Ge3Si in Pmm2, No. 25
functional: PET-MAD-S 1.6 (machine-learned potential)
average volume per atom: 22.1 Å^3/atom

Hf4Bi5Sb3 in Fmm2, No. 42
functional: r2SCAN+SOC
average volume per atom: 25.9 Å^3/atom

MgY4In3 in I4/mmm, No. 139
functional: PET-MAD-S 1.6 (machine-learned potential)
average volume per atom: 26.6 Å^3/atom

PdPtAg7 in P-6, No. 174
functional: EAM (force field)
average volume per atom: 16.6 Å^3/atom

SnSi4 in Imm2
functional: PBEsol
average volume per atom: 22.5 Å^3/atom

ZrTiPd in I4mm
functional: EAM (force field)
remark: doubtful: it relaxed to a cell whose proportions differ from the given one's by over 8%
average volume per atom: 18.9 Å^3/atom

SrCuGe in P63/mmc, No. 194
functional: PET-OMat-S (machine-learned potential)
average volume per atom: 23.7 Å^3/atom

ScCoTiSi2 in C2/m, No. 12
functional: PBEsol
average volume per atom: 14.5 Å^3/atom

In2Si2O7 (indium disilicate) in C2/m, No. 12
functional: PBEsol
average volume per atom: 12.1 Å^3/atom
measured: volume 11.89 Å³/atom (300 K, diffraction)

Cu5Al4 in I4/mmm, No. 139
functional: r2SCAN
average volume per atom: 12.9 Å^3/atom

Ba2EuCu6Al3 in C2/m, No. 12
functional: HSE06
average volume per atom: 22.8 Å^3/atom

Ag2In2SO3 in Pm
functional: PBEsol
average volume per atom: 15.6 Å^3/atom

MoPd3Rh5 in Imm2, No. 44
functional: r2SCAN
average volume per atom: 14.2 Å^3/atom

Mg3ZnCd6S2Te8 in P1, No. 1
functional: PBEsol
remark: doubtful: it relaxed to a cell whose proportions differ from the given one's by over 8%
average volume per atom: 31.0 Å^3/atom

Pt4NiGa in Cmmm, No. 65
functional: PET-OMat-S (machine-learned potential)
average volume per atom: 14.6 Å^3/atom

WAg in Cmme
functional: r2SCAN
average volume per atom: 16.5 Å^3/atom

LaCsSeTe in R3m, No. 160
functional: HSE06
average volume per atom: 39.8 Å^3/atom

MgCd2SSe2 in Immm
functional: LDA
average volume per atom: 20.4 Å^3/atom

TaV4Pd in Cmmm, No. 65
functional: MACE-MPA-0 (machine-learned potential)
average volume per atom: 14.6 Å^3/atom

Lu2Sc4Zn5Si in C2/m, No. 12
functional: PBEsol
average volume per atom: 18.5 Å^3/atom

Ta2Mo4B3C in Amm2, No. 38
functional: PET-MAD-S 1.6 (machine-learned potential)
average volume per atom: 11.7 Å^3/atom

La3Pt2NiIn3 in P-62m, No. 189
functional: r2SCAN
average volume per atom: 23.5 Å^3/atom

Au3Ag3In2 in Pmmm, No. 47
functional: PET-OMat-S (machine-learned potential)
average volume per atom: 18.9 Å^3/atom

K2PdTe2 in Cmc21, No. 36
functional: HSE06
average volume per atom: 34.0 Å^3/atom